Calculated properties

Q: What does HISS give for CaYAu2Li2 (Cm)?
A: The DOS near E$_{F}$ (about ±0.4 eV) is 0.469 states/eV per atom and the enthalpy of mixing ΔH$_{mix}$ from the Imm2 end members CaAuLi and YAuLi is -5.456 meV atom⁻¹.

Q: What does N12 give for SrMg$_{2}$PtSn (No. 42)?
A: The DOS near E$_{F}$ (about ±0.4 eV) is 0.548 states/eV per atom.

Task: estimate the DFT-LDA result for ordered Zr$_{2}$Sn$_{0.5}$Ge$_{0.5}$ (No. 74).
Answer: DOS near E$_{F}$ (about ±0.4 eV) 0.791 states/eV per atom

Q: What does HSE06 hybrid DFT give for K$_{2}$TiH$_{5}$ (No. 123) (remark: doubtful: the run may have ended in a false, metastable or unconverged electronic or spin state)?
A: The DOS near E$_{F}$ (about ±0.4 eV) is 0.327 states/eV per atom and the largest single-site spin moment (m$_{max}$) is 0.522 μB.

Q: What does DFT (PBEsol) give for Rh$_{2}$PdAuNi$_{4}$Ge$_{4}$ (No. 107)?
A: The DOS near E$_{F}$ (about ±0.4 eV) is 0.311 states/eV per atom, the Hill-averaged shear modulus G$_{H}$ is 54.17 GPa, the VRH Young's modulus is 148.9 GPa, the frequency of the highest optical mode at Γ in the computed cell is 316.6 cm⁻¹, the enthalpy of mixing ΔH$_{mix}$ from the P4mm end members RhPdNi$_{2}$Ge$_{2}$ and RhAuNi$_{2}$Ge$_{2}$ is -5.473 meV atom⁻¹ and the VRH Poisson's ratio is 0.374.

Task: estimate the r2SCAN meta-GGA result for ordered GeS$_{1.75}$Te$_{0.25}$ (No. 6).
Answer: DOS near E$_{F}$ (about ±0.4 eV) 0.154 states/eV per atom

Q: What does DFT-LDA give for La$_{3}$Bi$_{6}$SbAs$_{2}$ (No. 12) (-0.5% biaxial strain in the (010) plane)?
A: The DOS near E$_{F}$ (about ±0.4 eV) is 0.549 states/eV per atom.

Q: What does r2SCAN+D3(BJ) give for V$_{2}$Pt$_{2}$S$_{6}$TeSe (No. 8)?
A: The DOS near E$_{F}$ (about ±0.4 eV) is 0.212 states/eV per atom, the spin polarization near the Fermi level is 53.94 % and the largest single-site spin moment (m$_{max}$) is 1.217 μB.

Q: What does r2SCAN meta-GGA give for Zr$_{3}$TiAu$_{4}$Al$_{4}$ (No. 12)?
A: The DOS near E$_{F}$ (about ±0.4 eV) is 0.586 states/eV per atom, the spin polarization near the Fermi level is -8.54 %, the frequency of the highest optical mode at Γ in the computed cell is 342.9 cm⁻¹ and the largest single-site spin moment (m$_{max}$) is 0.965 μB.

Task: estimate the WC result for Sr$_{4}$LaZn (No. 123).
Answer: DOS near E$_{F}$ (about ±0.4 eV) 1.130 states/eV per atom

Task: estimate the HLE17 result for CGe$_{2}$Pb$_{2}$Si$_{3}$ (No. 5).
Answer: DOS near E$_{F}$ (about ±0.4 eV) 0.080 states/eV per atom

Task: estimate the r2SCAN+SOC result for CaAuSb (No. 38).
Answer: DOS near E$_{F}$ (about ±0.4 eV) 0.268 states/eV per atom

When Lu2V2O7 (Fd-3m) at ambient pressure is measured, the ordered moment is 0.95 μB (powder, for V, 5 K, SQUID saturation moment per V).
Q: What does AM05 give for pyrochlore Lu$_{2}$V$_{2}$O$_{7}$ (at 12 GPa)?
A: The DOS near E$_{F}$ (about ±0.4 eV) is 0.472 states/eV per atom, the spin polarization near the Fermi level is 97.14 % and the largest single-site spin moment (m$_{max}$) is 0.953 μB.

Task: estimate the WC result for NaAg$_{2}$PoF (No. 123).
Answer: DOS near E$_{F}$ (about ±0.4 eV) 0.147 states/eV per atom

Q: What does WC give for SrCa$_{3}$Pt$_{4}$Ga$_{2}$ (No. 5)?
A: The DOS near E$_{F}$ (about ±0.4 eV) is 0.432 states/eV per atom.

Q: What does r2SCAN meta-GGA give for GeSn$_{2}$ (No. 156)?
A: The DOS near E$_{F}$ (about ±0.4 eV) is 0.114 states/eV per atom.

Task: estimate the HISS result for Mg$_{2}$CdPd$_{3}$Zn$_{2}$ (No. 71).
Answer: DOS near E$_{F}$ (about ±0.4 eV) 0.212 states/eV per atom and enthalpy of mixing ΔH$_{mix}$ from the Immm end members Mg$_{3}$Pd$_{3}$Zn$_{2}$ and Cd$_{3}$Pd$_{3}$Zn$_{2}$ -16.84 meV atom⁻¹

Q: What does WC give for Co$_{4}$Ni$_{2}$AlIn$_{5}$ (No. 139)?
A: The DOS near E$_{F}$ (about ±0.4 eV) is 0.678 states/eV per atom.

Task: estimate the optB86b-vdW result for La3P2Te (Immm).
Answer: DOS near E$_{F}$ (about ±0.4 eV) 0.372 states/eV per atom

Q: What does AM05 give for W$_{2}$InGaO$_{8}$ (No. 44) (at 1.5 GPa)?
A: The DOS near E$_{F}$ (about ±0.4 eV) is 0.444 states/eV per atom.

Q: What does HSE06 hybrid DFT give for Mg$_{3}$WN$_{3}$ (No. 63)?
A: The DOS near E$_{F}$ (about ±0.4 eV) is 0.050 states/eV per atom.

Task: estimate the DFT-LDA result for NbNi3 (Fmmm).
Answer: DOS near E$_{F}$ (about ±0.4 eV) 0.484 states/eV per atom

Q: What does vdW-DF-cx give for Ca$_{2}$La$_{4}$CoNi$_{3}$ (No. 8)?
A: The DOS near E$_{F}$ (about ±0.4 eV) is 0.963 states/eV per atom.

Task: estimate the HISS result for Ba$_{2}$NaIn (No. 71).
Answer: DOS near E$_{F}$ (about ±0.4 eV) 0.793 states/eV per atom